DFT results

Task: estimate the PBEsol result for tetragonal Hf2PbBaO6 (P4/mmm).
Answer: shear modulus (Hill average) 95.54 GPa, Young's modulus (Hill average) 242.0 GPa, elastic constant C11 340.0 GPa, elastic constant C12 90.75 GPa and elastic constant C13 86.96 GPa

Task: estimate the r2SCAN result for trigonal Se (remark: doubtful: it relaxed to a cell whose proportions differ from the given one's by over 8%).
Answer: shear modulus (Hill average) 7.78 GPa, Young's modulus (Hill average) 19.76 GPa, elastic constant C11 13.60 GPa, elastic constant C12 5.45 GPa and elastic constant C13 13.92 GPa
Experimentally, it has a shear modulus of 6.46 GPa (gray), a Young's modulus of 23.4 GPa (trigonal, isotropic value calculated from elastic data), a C11 of 18.7 GPa (hexagonal, single crystal, 300 K), a C12 of 7.1 GPa (hexagonal, single crystal, 300 K) and a C13 of 20.2 GPa (at room temperature, on a single crystal).

Q: What does SevenNet-l3i5 (machine-learned potential) give for TiHfCSi (R3m)?
A: The shear modulus (Hill average) is 74.16 GPa, the Young's modulus (Hill average) is 194.1 GPa, the elastic constant C11 is 267.6 GPa, the elastic constant C12 is 106.9 GPa, the elastic constant C13 is 126.1 GPa and the elastic constant C33 is 267.6 GPa.

Task: estimate the PET-MAD-S 1.6 (machine-learned potential) result for orthorhombic IrTaSi2 (Pmn21).
Answer: shear modulus (Hill average) 41.90 GPa and Young's modulus (Hill average) 118.0 GPa

Q: What does SevenNet-0 (machine-learned potential) give for Ba2Hf2O5S (I4/mmm)?
A: The shear modulus (Hill average) is 80.30 GPa, the Young's modulus (Hill average) is 202.9 GPa, the elastic constant C11 is 292.8 GPa, the elastic constant C12 is 77.89 GPa, the elastic constant C13 is 73.83 GPa and the elastic constant C33 is 251.6 GPa.

Q: What does EAM (force field) give for hexagonal PdCo3 (P-6m2)?
A: The shear modulus (Hill average) is 56.89 GPa, the Young's modulus (Hill average) is 154.2 GPa, the elastic constant C11 is 258.8 GPa, the elastic constant C12 is 157.5 GPa, the elastic constant C13 is 121.3 GPa and the elastic constant C33 is 281.9 GPa.

Q: What does MACE-MPA-0 (machine-learned potential) give for MnCoF4 (Cmm2)?
A: The shear modulus (Hill average) is 32.89 GPa, the Young's modulus (Hill average) is 87.47 GPa, the Poisson's ratio (Hill average) is 0.330, the longitudinal speed of sound in a polycrystal is 5.731 km/s, the transverse speed of sound in a polycrystal is 2.887 km/s and the elastic Debye temperature is 406.6 K.

Q: What does PET-OMat-S+D3(BJ) (machine-learned potential) give for rhombohedral Al2NP (R3m)?
A: The shear modulus (Hill average) is 62.13 GPa, the Young's modulus (Hill average) is 158.2 GPa, the elastic constant C11 is 195.7 GPa, the elastic constant C12 is 54.44 GPa, the elastic constant C13 is 72.13 GPa and the elastic constant C33 is 279.6 GPa.

Task: estimate the PBE result for LuTaO4 (I-4m2) (remark: doubtful).
Answer: shear modulus (Hill average) 28.41 GPa, Young's modulus (Hill average) 80.68 GPa and Poisson's ratio (Hill average) 0.420

Q: What does PBEsol give for trigonal ZnMgO2 (P3m1)?
A: The shear modulus (Hill average) is 42.83 GPa, the Young's modulus (Hill average) is 115.8 GPa and the energy relative to the Cm structure is 1.40 meV/atom.

Q: What does PET-OMat-S (machine-learned potential) give for monoclinic Pd2PtCoSi4 (Pm)?
A: The shear modulus (Hill average) is 65.84 GPa, the Young's modulus (Hill average) is 173.6 GPa, the Poisson's ratio (Hill average) is 0.319, the longitudinal speed of sound in a polycrystal is 5.420 km/s, the transverse speed of sound in a polycrystal is 2.796 km/s and the elastic Debye temperature is 384.2 K.

Q: What does LDA give for hexagonal AlBi2ScO6 (P-6m2)?
A: The shear modulus (Hill average) is 51.93 GPa, the Young's modulus (Hill average) is 140.8 GPa, the elastic constant C11 is 204.1 GPa, the elastic constant C12 is 139.0 GPa and the elastic constant C13 is 134.1 GPa.

Q: What does PET-OMat-S (machine-learned potential) give for tetragonal PtW (P4/nmm)?
A: The shear modulus (Hill average) is 85.36 GPa, the Young's modulus (Hill average) is 230.1 GPa, the Poisson's ratio (Hill average) is 0.348, the longitudinal speed of sound in a polycrystal is 4.285 km/s, the transverse speed of sound in a polycrystal is 2.070 km/s and the elastic Debye temperature is 276.1 K.

Task: estimate the PET-OMat-S (machine-learned potential) result for monoclinic NiPdPt2Si4 (Pm).
Answer: shear modulus (Hill average) 60.29 GPa, Young's modulus (Hill average) 160.9 GPa, Poisson's ratio (Hill average) 0.335, longitudinal speed of sound in a polycrystal 5.035 km/s, transverse speed of sound in a polycrystal 2.510 km/s and elastic Debye temperature 344.0 K

Task: estimate the SevenNet-0 (machine-learned potential) result for orthorhombic InAsO4 (Cmcm).
Answer: shear modulus (Hill average) 35.05 GPa, Young's modulus (Hill average) 89.45 GPa, Poisson's ratio (Hill average) 0.276, longitudinal speed of sound in a polycrystal 4.716 km/s, transverse speed of sound in a polycrystal 2.623 km/s and elastic Debye temperature 362.7 K

Task: estimate the PET-MAD-S 1.6 (machine-learned potential) result for h-BN-type MgO.
Answer: shear modulus (Hill average) 70.96 GPa, Young's modulus (Hill average) 181.2 GPa and energy relative to the rocksalt structure 60.19 meV/atom
In the lab, MgO (Fm-3m) shows a shear modulus of 129 GPa (isotropic-solid value) and a Young's modulus of 332 GPa (Kodak Irtran 5).

Q: What does SevenNet-0 (machine-learned potential) give for tetragonal LiCs2SbBr6 (P4/mmm)?
A: The shear modulus (Hill average) is 7.63 GPa, the Young's modulus (Hill average) is 19.97 GPa, the elastic constant C11 is 41.65 GPa, the elastic constant C12 is 13.30 GPa, the elastic constant C13 is 10.25 GPa and the elastic constant C33 is 18.81 GPa.

Q: What does MACE-MPA-0 (machine-learned potential) give for MnHfO3 (R3c) (remark: not the ground state)?
A: The shear modulus (Hill average) is 69.59 GPa, the Young's modulus (Hill average) is 183.8 GPa, the elastic constant C11 is 294.6 GPa, the elastic constant C12 is 146.7 GPa, the elastic constant C13 is 121.4 GPa and the elastic constant C33 is 204.3 GPa.

Task: estimate the PET-OMat-S (machine-learned potential) result for cubic RhFe3N (Pm-3m).
Answer: shear modulus (Hill average) 48.16 GPa, Young's modulus (Hill average) 129.3 GPa, elastic constant C11 236.2 GPa, elastic constant C12 87.39 GPa, elastic constant C44 35.74 GPa and Poisson's ratio (Hill average) 0.343

Q: What does PET-OMat-S+D3(BJ) (machine-learned potential) give for orthorhombic In3BN4 (Cmc21)?
A: The shear modulus (Hill average) is 71.25 GPa, the Young's modulus (Hill average) is 184.4 GPa, the Poisson's ratio (Hill average) is 0.294, the longitudinal speed of sound in a polycrystal is 5.965 km/s, the transverse speed of sound in a polycrystal is 3.219 km/s and the elastic Debye temperature is 462.0 K.

Task: estimate the SevenNet-0 (machine-learned potential) result for rhombohedral GaIn2BiSe6 (R3).
Answer: shear modulus (Hill average) 7.29 GPa, Young's modulus (Hill average) 20.83 GPa, elastic constant C11 66.41 GPa, elastic constant C12 50.13 GPa, elastic constant C13 34.71 GPa and elastic constant C33 64.28 GPa

Task: estimate the PBE result for B2Al4AsPSb4 (P3m1) (remark: doubtful).
Answer: shear modulus (Hill average) 31.65 GPa, Young's modulus (Hill average) 81.80 GPa, elastic constant C11 101.6 GPa, elastic constant C12 55.15 GPa, elastic constant C13 32.00 GPa and elastic constant C33 151.2 GPa

Task: estimate the MACE-MPA-0 (machine-learned potential) result for rhombohedral MgMnSe2 (R3m) (remark: not the ground state).
Answer: shear modulus (Hill average) 14.73 GPa, Young's modulus (Hill average) 39.85 GPa, elastic constant C11 70.77 GPa, elastic constant C12 36.52 GPa, elastic constant C13 31.19 GPa and elastic constant C33 66.94 GPa

Q: What does r2SCAN give for cubic HgCs2Te (Fm-3m)?
A: The shear modulus (Hill average) is 6.79 GPa, the Young's modulus (Hill average) is 17.40 GPa, the elastic constant C11 is 18.25 GPa, the elastic constant C12 is 10.77 GPa and the elastic constant C44 is 10.11 GPa.

Q: What does PBE give for trigonal GaCu2ScO4 (P-3m1)?
A: The shear modulus (Hill average) is 49.83 GPa, the Young's modulus (Hill average) is 133.6 GPa, the elastic constant C11 is 200.4 GPa, the elastic constant C12 is 74.15 GPa and the elastic constant C13 is 94.54 GPa.

Task: estimate the GFN1-xTB (tight binding) result for 2H-WSe2 (P63/mmc).
Answer: shear modulus (Hill average) 40.08 GPa, Young's modulus (Hill average) 96.74 GPa, elastic constant C11 183.2 GPa, elastic constant C12 24.10 GPa and elastic constant C13 11.90 GPa
Measurements on WSe2 (P63/mmc) find a Young's modulus of 258.6 GPa (monolayer).

Task: estimate the MACE-MPA-0 (machine-learned potential) result for CrFe4 (C2/m).
Answer: shear modulus (Hill average) 89.28 GPa and Young's modulus (Hill average) 231.0 GPa

Q: What does MACE-MPA-0+D3(BJ) (machine-learned potential) give for monoclinic InScY2N4 (P2/m)?
A: The shear modulus (Hill average) is 120.5 GPa, the Young's modulus (Hill average) is 293.6 GPa, the Poisson's ratio (Hill average) is 0.218, the longitudinal speed of sound in a polycrystal is 7.325 km/s, the transverse speed of sound in a polycrystal is 4.396 km/s and the elastic Debye temperature is 614.1 K.

Task: estimate the CHGNet 0.3.0 (machine-learned potential) result for B2 CdSc (at 1 GPa).
Answer: shear modulus (Hill average) 7.46 GPa, Young's modulus (Hill average) 21.34 GPa, elastic constant C11 52.02 GPa, elastic constant C12 49.54 GPa, elastic constant C44 19.34 GPa and Poisson's ratio (Hill average) 0.429

Task: estimate the PET-OMat-S (machine-learned potential) result for monoclinic Al2MgS2Se2 (C2).
Answer: shear modulus (Hill average) 20.82 GPa and Young's modulus (Hill average) 52.45 GPa

Q: What does PET-MAD-S 1.6+D3(BJ) (machine-learned potential) give for tetragonal Ca4CBr4 (I4/mmm)?
A: The shear modulus (Hill average) is 26.96 GPa, the Young's modulus (Hill average) is 67.79 GPa, the elastic constant C11 is 85.60 GPa, the elastic constant C12 is 21.74 GPa, the elastic constant C13 is 36.36 GPa and the elastic constant C33 is 60.04 GPa.

Q: What does PET-OMat-S (machine-learned potential) give for tetragonal Sn3Ge2 (P4/mbm)?
A: The shear modulus (Hill average) is 11.50 GPa, the Young's modulus (Hill average) is 31.99 GPa, the elastic constant C11 is 58.02 GPa, the elastic constant C12 is 43.11 GPa, the elastic constant C13 is 45.31 GPa and the elastic constant C33 is 58.63 GPa.